Simulation summary

tetragonal NaZn2GaTe4 in I-42m, No. 121 / HSE / computed min. direct gap: 1.87 eV / computed band gap including spin-orbit coupling: 1.59 eV / density: 4.83 g/cm3 / energy above the lowest-energy combination of other phases: 40 meV atom⁻¹
Cs3Sb2Cl9 in Pnma / r2SCAN, of the electrons alone, at long wavelengths / refractive index: 1.916 / optical anisotropy Δn: 0.021
orthorhombic Zr2Rh5Al in Pbam, No. 55 / r²SCAN / modulus of rigidity (G): 96 GPa / Young's modulus of elasticity: 250 GPa
monoclinic U2O5 (diuranium pentoxide) in C2/c, No. 15 / r²SCAN / volumetric strain ΔV/V0 due to filling with Li: 1.6 % / mean lithium intercalation potential: 1.74 V / average binding energy of interstitial Li: 1.74 eV / lithium uptake in atoms per formula unit: 0.5 / energy above competing phases after full Li insertion: 40 meV atom⁻¹
orthorhombic Rb2VO3 in Cmce, No. 64 / r2SCAN+rVV10 / maximum magnetic moment on an individual atom: 0.59 μB / μ0M: 0.00 T / FM stabilisation energy against the most favourable competing order: -30 meV per magnetic atom
alpha-copper metavanadate in P-1, No. 2 / a learned potential, on slabs that it relaxed and DFT didn't / ⟨γ⟩_Wulff (MLIP-relaxed slabs, not DFT-relaxed): 0.74 J m-2 / fractional contribution of the dominant facet family to the Wulff surface area, using MLFF-relaxed rather than DFT-relaxed slabs: 25 % / Wulff shape flatness (MLIP-relaxed slabs, no DFT relaxation): 1.31 / equilibrium crystal shape (ECS) elongation from MLFF-relaxed slabs without DFT relaxation: 1.102 / equilibrium morphology sphericity (slabs optimised by ML potential, not by DFT): 0.89
rhombohedral Ba6ZrNb4O18 in R-3m, No. 166 / HSE / formation energy per atom: -3.09 eV per atom
B2 TiOs in Pm-3m, No. 221 / r²SCAN / net spin moment: 0.00 μB per atom
Y2Cu5Al5 in Pmmm / r²SCAN / net spin moment: 0.00 μB per atom
orthorhombic CaYSi2 in Pmma, No. 51 / r²SCAN / mean atomic volume: 22.5 Å3/atom
Mn4N3 in I4/mmm / r²SCAN / mean atomic volume: 10.1 Å3/atom
orthorhombic Mn5Ge in Cmmm, No. 65 / r²SCAN (remark: the magnetic order is undecided) / net spin moment: 0.00 μB per atom
trigonal CaRe2O8 (calcium perrhenate) in P-3m1, No. 164 / r²SCAN / crystal elongation from the Wulff construction: 1 / flatness of the Wulff construction: 2.92 / area fraction of the dominant facet family in the Wulff shape: 56 % / area-weighted mean surface energy from the Wulff construction: 0.17 J m-2 / formation energy of a 5-nanometer particle: -2.131 eV per atom / contribution of {0001} to the surface area of the equilibrium crystal shape (ECS): 56.5 %
AgAuTe2Se2 in P2/c / r2SCAN+rVV10 / bulk elastic modulus: 40 GPa
tetragonal TlNdTe4 in P4/nbm, No. 125 / r2SCAN+rVV10 (remark: no self-trapped carrier was found) / energy gain upon hole self-trapping: 0.00 eV
melilite-type Eu2MnSi2O7 / r²SCAN / net spin moment: 0.75 μB per atom [experimental value: saturation moment per atom 0.75 μB (powder, M(H) up to 9 T at 1.8 K)]
orthorhombic Sc2ZrO5 in Pnma, No. 62 / r²SCAN / net spin moment: 0.00 μB per atom
tetragonal KNaLaNbO5 in P4/nmm, No. 129, neutral O vacancy, O-rich conditions / r²SCAN / E_form: 5.78 eV
C11b TaNi2(103) surface / RPBE / ΔE_O (RPBE): -2.42 eV
orthorhombic CrSI in Pmmn, No. 59 / r²SCAN / mean atomic volume: 26.9 Å3/atom
L12 TaRh3 in Pm-3m / GGA-PBEsol / modulus of rigidity (G): 172 GPa / Young's modulus of elasticity: 432 GPa
hexagonal Lu3PtAl3Ge2 in P-62m, No. 189 / r²SCAN / mean atomic volume: 18.7 Å3/atom
orthorhombic Pa3Ni4Si4 in Immm, No. 71 / r²SCAN / mean atomic volume: 16.3 Å3/atom
monoclinic NbPdTe2(100) surface in P21/c, No. 14 / r2SCAN+rVV10 / work function: 4.63 eV